First-principles data

HSE06 with spin-orbit coupling run on CsInCl3 in I4/m, on the r2SCAN+rVV10 structure finished: calculated band gap = 2.6 eV; vs experiment: optical gap 2.9 eV (charge-ordered distorted double perovskite, 300 K, optical absorbance in diamond anvil cell)
PBEsol-1/2 run on BaV2O5(SeO3) in Pnma, on the r2SCAN structure finished: calculated band gap = 2.2 eV; vs experiment: band gap 2.13 eV (powder, UV-vis diffuse reflectance)
HSE06+D3 run on LiSrAl3N4 in P-1 finished: calculated band gap = 4.1 eV; vs experiment: band gap 4.7 eV
r²SCAN0 run on NaCl-type SnTe, on the r2SCAN structure finished: calculated band gap = 0.8 eV; vs experiment: band gap 0.3 eV (rock-salt, 0 K, direct)
BLYP run on NASICON-type RbTi2(PO4)3 finished: calculated band gap = 2.5 eV
GGA-PBEsol run on Li2EuGeS4 in I-42m finished: calculated band gap = 0.0 eV; vs experiment: band gap 2.54 eV (tetragonal)
GGA-PBEsol run on BeTe in F-43m finished: calculated band gap = 1.8 eV; vs experiment: band gap 2.8 eV (zinc blende, 300 K, indirect, optical reflection)
r²SCAN with spin-orbit coupling run on orthorhombic SrPbO3, on the r2SCAN structure finished: calculated band gap = 1.0 eV; vs experiment: band gap 1.76 eV (optical)
PBE0 run on RbSc(SeO3)2 in P63mc finished: calculated band gap = 6.8 eV; vs experiment: optical gap 4.9 eV (298 K, UV-vis diffuse reflectance)
LC-ωPBE run on BaLa2In2Se7 in Pbam, on the r2SCAN+rVV10 structure finished: calculated band gap = 5.9 eV
RPBE run on ErFeO3 orthoferrite (remark: 4f levels left out) finished: calculated band gap = 0.7 eV; vs experiment: ErFeO3 (Pnma): band gap 2.1 eV (nanostructure)
GGA-PBEsol run on Na3MoO4Cl in P4/nmm finished: calculated band gap = 4.4 eV